NbW in P2₁/m, monoclinic, (001)-oriented surface, 10.6 Å slab by PET-MAD-S 1.6 (machine-learned potential) → surface energy 2.9 J m⁻²
Al3In3Ga2N8 in Cm by DFT (PBEsol) → cell volume per atom 12 Å³/atom
α-YAl₃ by SevenNet-l3i5 (machine-learned potential) → cell volume per atom 20 Å³/atom
AlB2-type HfB2 in P6/mmm, Sc substituting for Hf, 1 in 8 by LAK (remark: doubtful: it includes the strain energy of another functional's geometry) → substitutional energy 0.2 eV
Al2PAs in R3m by PET-OMat-S (machine-learned potential) → c44 37.72 GPa, Voigt-Reuss-Hill Poisson ratio ν_VRH 0.257, HV (empirical estimate) 6.440 GPa, polycrystalline P-wave velocity 6.603 km s⁻¹, transverse wave speed cT in a polycrystalline solid 3.774 km s⁻¹, Debye temperature (elastic) 444.5 K
PdNi₃ in Pmmm, orthorhombic, (110)-oriented surface, 4.1 Å slab by DFT-LDA → density of electronic states g(E) within roughly 0.2 eV on either side of the Fermi level 2.040 states/eV per atom, spin polarization around the Fermi energy -78.77 %, maximum site-projected spin moment 0.738 μB
Cd₂GeSiO₆ in R3, rhombohedral by DFT-LDA → theoretical widest gap in the density of states around EF 2.057 eV, theoretical energy gap between occupied and unoccupied states 2.057 eV
Ga₂Al₂SiO₈ in C2/m, monoclinic by DFT (PBE) → shortest interatomic distance 1.742 angstrom
Mn3Sn in P63/mmc, (0001) surface, 4.2 Å film by CHGNet 0.3.0 (machine-learned potential) → surface energy 1.2 J m⁻²
ZrSi5N8 in I-4, neutral Si vacancy (site 1 of 2), 28-atom cell, from the pure elements by DFT-LDA (remark: doubtful: it includes the strain energy of another functional's geometry) → defect formation enthalpy ΔHf 8.1 eV
NaPdPb in Fmmm, orthorhombic by DFT (PBEsol) → cell volume per atom 22 Å³/atom
BaSrCd₄P₄ in C2/m, monoclinic by DFT (PBE) (remark: doubtful: it includes the strain energy of another functional's geometry) → energy of mixing ΔE_mix (reference states: BaCd₂P₂ and SrCd₂P₂, both in space group P-3m1) 4.189 meV per atom
SiGe in R-3m, (11-20) surface, 7.9 Å film, hydrogen-capped by SevenNet-0 (machine-learned potential) → E_surf with the bulk solid and H₂ molecules as reference states 0.117 J m⁻²
CdInAlO₄ in R3m, rhombohedral by SevenNet-0+D3(BJ) (machine-learned potential) (remark: without LO-TO splitting) → highest-frequency Γ mode without LO–TO splitting 634 cm⁻¹
MnS2 in P-1, sheet, 2 layers by PBE+D3(BJ) (remark: doubtful) → theoretical minimum direct energy gap 0.540 eV
InGaAl₂O₆ in R3, rhombohedral, neutral Ga on the In site, 40-atom supercell, elemental reference states by LAK (remark: doubtful: it includes the strain energy of another functional's geometry) → defect formation enthalpy ΔHf -0.7 eV
Sc₂ZnS₄ in Fd-3m, cubic by PET-OMAD-S (machine-learned potential) → B0 79 GPa
Si2GeN4 in Fd-3m by r2SCAN meta-GGA → energy of mixing ΔE_mix (reference states: Si₃N₄ and Ge₃N₄, both in space group Fd-3m) -39.96 meV per atom
SnBiSbS4, neutral Sn vacancy in a sheet, 28-atom cell by DFT (PBEsol) (remark: doubtful) → electron work function 5.6 eV
Ti₃Nb₂CN₄ in Cm, monoclinic, substitutional Ta impurity at the Nb site (next to 2 C and 4 N), 1 out of 6 by r2SCAN meta-GGA → density of electronic states g(E) within roughly 0.4 eV on either side of the Fermi level 0.387 states/eV per atom
CoNiCu in Imm2, orthorhombic by optB88-vdW (remark: doubtful: it includes the strain energy of another functional's geometry) → formation enthalpy 0.1 eV atom⁻¹
Ta₆CN₂ in P312, trigonal, neutral O interstitial, 27-site supercell by r2SCAN meta-GGA → maximum host-atom displacement 0.062 angstrom
Fe3WCo2Ni2 in Cmm2 by DFT (PBEsol) → formation enthalpy 0.0 eV atom⁻¹
ordered Ge₀.₄Si₀.₆ in C2/m, monoclinic, substitutional Sb impurity at the Ge site (next to 4 Ge), 1 out of 12 by PBE+rVV10L (remark: doubtful: it includes the strain energy of another functional's geometry) → substitutional energy 1.0 eV
ordered CuHg₀.₅Zn₀.₅ in Pmmm, orthorhombic, (110)-oriented surface, 6.4 Å slab by DFT (PBEsol) → surface energy 1.1 J m⁻²
TiSiO4 in Cmmm, (100) surface, 9.4 Å film by LDA+U (remark: doubtful: it includes the strain energy of another functional's geometry) → surface energy 1.4 J m⁻²
W2S3Se in P3m1, neutral W-on-Se antisite, 24-atom cell, from the pure elements by DFT-LDA (remark: doubtful: it includes the strain energy of another functional's geometry) → defect formation enthalpy ΔHf 6.0 eV
GaN in Cmc2₁, orthorhombic, substitutional Sn impurity at the Ga site, doped at 1 in 16, biaxially strained by -1.2% in the (11-20) plane by AM05 (remark: doubtful: it includes the strain energy of another functional's geometry) → substitutional energy 3.2 eV
tetragonal NaTaO3 in P4/mbm by r2SCAN+rVV10 (remark: doubtful: it includes the strain energy of another functional's geometry) → formation enthalpy -3.0 eV atom⁻¹ [experiment: NaTaO3 (orthorhombic perovskite, Pnma): formation enthalpy -1378 kJ/mol (powder, 298 K, oxide melt solution calorimetry with thermochemical cycle)]
Si₂CGe in Pmn2₁, orthorhombic, (100)-oriented surface, 10.2 Å slab by DFT (PBEsol) → theoretical energy gap 0.3 eV
wurtzite GaAs in P6₃mc, hexagonal, (10-10)-oriented surface, 6.9 Å slab by PBE+D3(BJ) (remark: doubtful: it includes the strain energy of another functional's geometry) → surface energy 0.7 J m⁻² [experiment: GaAs (F-43m): surface energy 0.73 J/m² (single crystal, (110) face, indentation bend fracture)]
MnNiAl₂ in P4/mmm, tetragonal, (110)-oriented surface, 4.0 Å slab by r2SCAN meta-GGA → electron work function 4.6 eV